First-principles data

AsS (P212121), Se substituting for S (site 1 of 2), 1 in 16 / r2SCAN+D3(BJ) / unit-cell edge length a: 5.507 Å / lattice constant b: 8.391 Å / unit-cell edge length c: 9.662 Å / ⟨d⟩ from the doped site to its 2 NNs: 2.413 Å / volume change per atom: 0.635 %
rhombohedral Sc5SeS4 (#166), Se-site Te, substituted fraction x = 1/4 / r²SCAN / unit-cell edge length a: 3.730 Å / unit-cell edge length c: 45.92 Å / ⟨d⟩ from the doped site to its 6 NNs: 2.907 Å / volume change per atom: 1.370 %
tetragonal Sr3Ca4 (#139) / r²SCAN / unit-cell edge length a: 4.659 Å / unit-cell edge length c: 31.37 Å / crystallographic density D_x: 2.064 g/cm3 / mean distance to the closest neighbouring atom: 3.917 Å / min. internuclear distance: 3.848 Å
cubic cesium hexabromouranate(IV) (#225) / PBEsol / unit-cell edge length a: 11.00 Å / crystallographic density D_x: 4.908 g/cm3 / mean distance to the closest neighbouring atom: 3.003 Å / min. internuclear distance: 2.749 Å [experimental value: a = 11.07 Å (X-ray powder diffraction)]